DFT results

formula & space group & system & functional & remark & result & measured \\
\hline
ScAlO3 & #161 & - & HSE06 & - & calculated lowest direct bandgap 6.84 eV; crystal density 4.08 g/cc; E_compound − E_competing phases 57 meV atom⁻¹ & ScAlO3 (perovskite, Pnma): density = 4.28 g/cm³ \\
YbNiO3 & P21/c & - & r²SCAN+U & - & magnetization M 0.00 μB/atom & - \\
LiVWO6 & #40 & - & PBE & - & crystal density 1.69 g/cc; E_compound − E_competing phases 58 meV atom⁻¹; E_coh per atom 6.03 eV per atom & - \\
RuI3 & Pmmn & no spin & r²SCAN+rVV10 & - & crystal density 6.05 g/cc; E_coh per atom 2.90 eV per atom & RuI3 (hexagonal, P63/mcm): density = 6 g/cm³ (298 K) \\
RbYbPt8 & #191 & - & r2SCAN & - & average volume per atom 22.5 Å³ per atom & - \\
GeH2Br2 & #15 & - & r²SCAN+D4 & - & calculated VBM–CBM gap 4.13 eV & - \\
CsMnBr3 & Pm-3m & - & r²SCAN+U+rVV10 & - & magnetization M 0.00 μB/atom & - \\
Cs3CrF5 & #127 & - & r²SCAN+U & - & average volume per atom 21.9 Å³ per atom & - \\
Fe2OCl4 & #38 & - & r²SCAN+U & - & crystal density 2.32 g/cc; E_compound − E_competing phases 114 meV atom⁻¹ & - \\
VAu4 & #87 & - & PBE & - & modulus of rigidity (G) 38.9 GPa; E 107 GPa & - \\
CsCu3O2 & C2/c & - & r2SCAN & - & magnetization M 0.00 μB/atom & - \\
K2RuO3 & #63 & - & r2SCAN & - & average volume per atom 16.5 Å³ per atom & - \\
BaCaIrH5 & #129 & - & r²SCAN with spin-orbit coupling & - & r2SCAN spin splitting at the valence band maximum 0.000 meV; Rashba parameter at the VBM (r2SCAN) 0.00 eV Å; CBM spin splitting (r2SCAN) 0.000 meV; r²SCAN conduction-band-edge Rashba constant 0.00 eV Å; r2SCAN VBM valley splitting 0.000 meV & - \\
BaPtSi3 & #107 & - & PBE & - & average volume per atom 19.9 Å³ per atom & - \\
LiCaN & #62 & - & r²SCANh & - & magnetization M 0.00 μB/atom & - \\
Ca3Ge2P4 & #14 & - & r2SCAN & - & crystal density 3.17 g/cc; E_compound − E_competing phases -41 meV atom⁻¹; E_coh per atom 4.00 eV per atom & - \\
double perovskite Ca2CrMoO6 & - & - & r2SCAN & - & crystal density 4.80 g/cc; E_coh per atom 5.79 eV per atom; DOS at EF 0.272 per eV per atom & - \\
CaSnSiO5 & #15 & - & r2SCAN & - & crystal density 4.52 g/cc; E_compound − E_competing phases -3 meV atom⁻¹; E_coh per atom 5.78 eV per atom & density = 4.3 g/cm³ (malayaite) \\
Ba2NiSb2 & #72 & - & r²SCAN+rVV10 & - & crystal density 5.71 g/cc; E_compound − E_competing phases 121 meV atom⁻¹; E_coh per atom 3.86 eV per atom; DOS at EF 0.85 per eV per atom & - \\
rock-salt CoO & Fm-3m & - & r²SCAN+U+rVV10 & - & crystal density 6.50 g/cc; E_compound − E_competing phases -84 meV atom⁻¹ & density = 6.45 g/cm³ (cubic, 298 K) \\
LaCoNi3B4 & #2 & - & PBE & - & average volume per atom 11.0 Å³ per atom & - \\
CaPtAu4 & #186 & - & r2SCAN & - & crystal density 14.69 g/cc; E_compound − E_competing phases 66 meV atom⁻¹; E_coh per atom 3.99 eV per atom; DOS at EF 0.26 per eV per atom & - \\
HfP2O6F2 & #164 & - & HSE06 & - & calculated lowest direct bandgap 6.73 eV & - \\
NaSrCo2F7 & Imma & - & r2SCAN & - & largest local moment 2.60 μ_B; saturation magnetization 0.00 T & - \\
BaCoOS & #63 & - & HSE06 & - & calculated lowest direct bandgap 3.22 eV & band gap = 1.3 eV (single crystal, 295 K, optical conductivity from reflectance) \\
CsBaCrF6 & F-43m & - & r²SCAN+U & - & calculated lowest direct bandgap 4.23 eV & - \\
LiCaPtSb & F-43m & - & PBE & - & average volume per atom 19.5 Å³ per atom & - \\
K2CoFeO4 & #17 & - & r²SCAN+U & - & largest local moment 3.67 μ_B; saturation magnetization 0.00 T; energy gain of the FM state over the most stable alternative spin configuration -302 meV per magnetic atom & - \\
Th2HfTe7 & #11 & - & HSE06 & - & calculated lowest direct bandgap 1.13 eV & - \\
Li2CrO3 & #63 & - & r²SCAN+U & - & magnetization M 0.00 μB/atom & - \\
NbS4 & P-1 & - & HSEsol & - & formation enthalpy -0.78 eV per atom & - \\
DyNiB4 & #65 & - & PBE & 4f moments left out & magnetization M 0.00 μB/atom & - \\